Simulation summary

Crystal  Symmetry  Case  expt.  Theory  Remark  Result
orthorhombic SrGa₂S₄  No. 70  -  -  DFT-PBEsol  -  mean atomic volume 23 A^3/atom
CaTa4O11  P6322  -  a = 6.213, c = 12.265 Å (diffraction)  AM05  -  a 6.208 Å; unit-cell edge length c 12.301 Å
α-Bi₂Mo₃O₁₂  -  -  -  DFT-PBE  it relaxed far from the starting structure; of the electrons alone, at long wavelengths  optical refractive index 2.25; birefringence Δn 0.119
monoclinic KAsSe₂  No. 9  -  -  BLYP  -  formation energy per atom -0.7 eV atom⁻¹
AlB2-type CrB₂  -  -  shear modulus 175 GPa (single crystal, 300 K, rectangular parallelepiped resonance), Young's modulus 540 GPa, Poisson's ratio 0.206 (single crystal, 300 K, rectangular parallelepiped resonance), C11 583.7 GPa (single crystal, 300 K, rectangular parallelepiped resonance), C12 117.3 GPa (single crystal, 300 K, rectangular parallelepiped resonance), C13 119.7 GPa (single crystal, 300 K, rectangular parallelepiped resonance)  r²SCAN+D3  -  isotropic modulus of rigidity 207 GPa; polycrystalline elastic modulus E 480 GPa; aggregate Poisson's ratio 0.161; C11 636 GPa; C12 93.2 GPa; C13 73.4 GPa
rhombohedral Sc₃CrO₆  No. 148  -  -  vdW-DF-cx  without LO-TO splitting  highest phonon wavenumber at q = 0 (without LO–TO splitting) 680 cm^-1
orthorhombic CsDyCdSe₃  No. 63  r2SCAN+rVV10 optimized structure  band gap 2.57 eV (single crystal, (010) face)  G₀W₀@r²SCAN  4f levels left out  theoretical E_gap 3.7 eV
akimotoite (MgSiO3)  R-3  -  shear modulus 132 GPa (akimotoite), Poisson's ratio 0.24 (akimotoite), C11 472 GPa (ilmenite structure, 298 K), C12 168 GPa (ilmenite, single crystal), C13 70 GPa (ilmenite, single crystal); MgSiO3 (phase not stated): Young's modulus 90 GPa (ceramic)  optB88-vdW  -  isotropic modulus of rigidity 124 GPa; polycrystalline elastic modulus E 307 GPa; aggregate Poisson's ratio 0.240; C11 430 GPa; C12 141 GPa; C13 75.3 GPa
Tl-2212 (Tl₂Ba₂CaCu₂O₈)  -  -  a = 3.85 Å  HSEsol  -  a 3.818 Å; unit-cell edge length c 29.629 Å
orthorhombic BeSiN2  Pna21  -  -  HSE06+D3  -  C33 566 GPa; C44 171 GPa; C66 199 GPa
L12 FePd₃  No. 221  -  -  RPBE  -  mean atomic volume 15 A^3/atom
orthorhombic TlTaS₃  No. 62  -  -  OFR2  -  formation energy per atom -0.9 eV atom⁻¹